Simulation summary

## rhombohedral Y$_2$SiTe in R$\bar{3}$m, #166
r²SCAN results
volume per atom: 27.6 A^3/atom

## AcOF in F-43m
r²SCAN+rVV10 results
volume per atom: 17.4 A^3/atom

## monoclinic Y$_2$PtSi$_2$ in C2/m, #12
r²SCAN results
volume per atom: 20.0 A^3/atom

## orthorhombic Cu(AsF$_6$)F in Imma, #74
r²SCAN+U results
volume per atom: 13.9 A^3/atom

## W2C in Pbcn
PBEsol results
volume per atom: 12.3 A^3/atom

## rhombohedral Ca$_5$Al$_9$ in R$\bar{3}$m, #166
r²SCAN+rVV10 results
volume per atom: 22.3 A^3/atom

## lepidocrocite (FeO$_2$H) in Cmcm, #63
r²SCAN+U+rVV10 results
volume per atom: 8.7 A^3/atom
expt.: volume = 9.26 Å³/atom (diffraction)

## orthorhombic CaW$_2$O$_6$ in Pnma, #62
HSE06 results
volume per atom: 12.8 A^3/atom

## rhombohedral CsAsF$_6$ in R$\bar{3}$, #148
r²SCAN results
volume per atom: 17.0 A^3/atom

## cubic MgCo in Fd$\bar{3}$m, #227
r²SCAN results
volume per atom: 15.2 A^3/atom
expt.: volume = 15.57 Å³/atom (diffraction)

## hexagonal La$_5$Sb$_3$ in P6$_3$/mcm, #193
r²SCAN results
volume per atom: 33.2 A^3/atom

## cubic BaCd in Pm$\bar{3}$m, #221
r²SCAN results
volume per atom: 38.1 A^3/atom

## hexagonal AuScO$_2$ in P6$_3$/mmc, #194
r²SCAN results
volume per atom: 13.8 A^3/atom

## monoclinic NiV$_2$S$_4$ in C2/m, #12
r²SCAN results
volume per atom: 16.1 A^3/atom

## triclinic SrV$_4$O$_{10}$ in P$\bar{1}$, #2
HSE06 results
volume per atom: 12.8 A^3/atom

## monoclinic AlWO$_4$ in C2/m, #12
r²SCAN+U results
volume per atom: 9.9 A^3/atom
expt.: volume = 9.78 Å³/atom (diffraction)